Computed values

Compound, Space group, Case, Theory, Remark, Result, measured
"SiC: 4H-SiC with 3 C removed, structure e26c1d", -, -, our DFT code (PBEsol), -, energy difference ΔE with respect to the starting configuration 0.21 eV, -
(001) Ba2CuO2Br surface, "Pmmn, #59", -, r2SCAN+rVV10, -, surface energy γ 0.2 J/m², -
Tl4UO5, I4/m, -, r2SCAN, -, calculated electronic band gap 1.4 eV, -
Cu-Cd-In compound Cu4CdIn, "F-43m, #216", -, r2SCAN, -, net spin moment 0.0 μB/atom, -
threefold-coordinated oxygen vacancy adjacent to La in HfO2 at Δμ(O) = −4.5 eV, -, -, HSE06, -, ionic relaxation energy for the first excess electron 1.06 eV; photoionization energy of the first trapped electron 3.06 eV; Eb 1.04 eV, -
cubic CsLiMoO4, -, start: HSE06, GW (G0W0 from HSE06), -, calculated electronic band gap 7.6 eV, "optical gap = 4.2 eV (single crystal, optical absorption edge)"
wurtzite ZnO, "P63mc, #186", -, r2SCAN, -, atomic volume 12 Å³/atom, volume = 11.80 Å³/atom (diffraction)
K5NO4(NO3)2, "Imm2, #44", -, HSE06, -, calculated electronic band gap 3.3 eV, -
half-Heusler ZrRhBi, -, -, HSE06, -, calculated min. direct gap 1.81 eV, -
"SiC (polytype 4H, dopant Ga, dopant concentration 10^18.5/cm³, growth temp. 2200 °C, anion share 0.8)", -, -, VASP (PBEsol with hybrid band edges), -, log10 p (cm^-3) 15.18; supersaturation Δμ -0.606 eV, -
La3Si6N11, "P4bm, #100", neutral N vacancy, r2SCAN, -, change in net magnetic moment per vacancy 1 Bohr magnetons, -
In(OH)3, R3c, -, r2SCAN, -, atomic volume 9 Å³/atom, -
"phosphorus-doped CdTe containing 35 mol% CdSe, with a dopant concentration of 10^18.8 cm⁻³, grown at 1000 °C and anion share 0.5", -, -, VASP (PBEsol with hybrid band edges), "in holes, at the solubility limit", log10 doping limit (cm⁻³) 16.43, -
CaB2C2, I4/mcm, -, r2SCAN, -, atomic volume 11 Å³/atom, -
"WSe2 with 10^20.65 niobium dopant atoms per cubic centimetre, synthesized at 1100 °C with the anion share set to 0.6", -, -, HSE06 with PBEsol spin-orbit shift, -, EA − EV 0.139 eV, -
NbCuB, Cmcm, -, r2SCAN, -, calculated electronic band gap 0.0 eV, -